Compound & Symmetry & System & Functional & Remark & Computed E_gap [eV] & experiment \\
\hline
GaY₂ScN₄ & Cm & - & r2SCAN & - & 1.20 & - \\
RhPd3 & I4/mmm & - & LDA & - & 0.00 & - \\
LiBrF₆ & R-3m & - & r2SCAN & doubtful: two programs disagree under PBEsol & 3.52 & - \\
CuInCl₄ & I-4 & - & r2SCAN+D3(BJ)+SOC & - & 1.44 & - \\
TiVAs & P4/nmm & - & PBEsol & - & 0.00 & - \\
Na₂CdBr₄ & Cmmm & - & r2SCANh & - & 4.45 & - \\
OsSn & P2₁3 & - & HSE06 & - & 0.63 & - \\
Mg₃Cd₂HgSe₆ & P3m1 & with the lattice vectors of Mg₃Cd₂HgS₆ & HSE06 & - & 1.83 & - \\
Ti₂AuC MAX phase & - & - & HSE06 & - & 0.00 & - \\
RuRh₂In₂Ga & I4/mmm & - & HSE06 & - & 0.00 & - \\
Mg2GaAsN4 & Pmn21 & - & HSE06 & - & 3.59 & - \\
caesium hexafluorotitanate & P-3m1 & - & HSE06 & - & 7.20 & - \\
BaPdGa & P-6m2 & - & WC & - & 0.00 & - \\
Cd₃HgSe₃Te & P3m1 & - & HSE06 & - & 0.49 & - \\
Mg₂TeSe & Pmc2₁ & - & evGW@r2SCAN & - & 3.88 & - \\
zinc-blende manganese(II) telluride & - & with the lattice vectors of MgTe & HSE06 & - & 1.76 & MnTe (zincblende, F-43m): band gap = 3.2 eV (film, metastable, MBE-grown) \\
B-V2O5 & C2/c & - & LDA & - & 1.30 & V2O5 (orthorhombic layered (Pmmn)): optical gap = 2.3 eV (single crystal, 300 K, transmission EELS) \\
K₂PdH₂ & I4/mmm & - & HSE06 & - & 1.55 & - \\
Ba₂Rh₂Si & R-3m & with the lattice vectors of Ba₂Rh₂Ga & r2SCAN+SOC & - & 0.00 & - \\
Bi2O2Te & I4/mmm & +3% uniaxial strain along [001], other dimensions held & PBEsol & - & 0.00 & - \\
TiNbMo₄ & P-3m1 & - & HSE06 & - & 0.00 & - \\
BaPtSe₆ & P-1 & - & r2SCAN & - & 0.96 & - \\
Rb₅AgC₂O₆F₂ & Pm & - & HSE06 & - & 3.80 & - \\
Cu₂Ga₂Ge & P-3m1 & - & r2SCAN+D3(BJ)-ATM & - & 0.00 & - \\
AuAlSSe & Pm & with the lattice vectors of InAlSSe & r2SCAN+D3(BJ) & doubtful: a control may not isolate what it is meant to, or may not be quite as described & 0.00 & - \\
HgP2 & Pna21 & +0.75% uniaxial strain along [001] & PBEsol & - & 1.19 & - \\
In3BN3P & P3m1 & +1% biaxial strain in the (11-20) plane & HISS & - & 0.54 & - \\
GaAl2BP4 & Amm2 & - & B1WC & - & 1.73 & - \\
beta-TaNO & P2₁/c & - & HSE06 & - & 3.14 & band gap = 2.4 eV (powder, metal-loaded photocatalyst) \\
Rh₂Sn₃Pb & Fmm2 & under an applied pressure of 12 GPa & PBEsol+DMFT & - & 0.00 & - \\
Bi3Tl3Se2STe3 & Cm & - & HSE06 & - & 0.89 & - \\
Li2CdSnBr6 & R3 & -1.5% biaxial strain in the (10-10) plane & HSE06 & - & 3.32 & - \\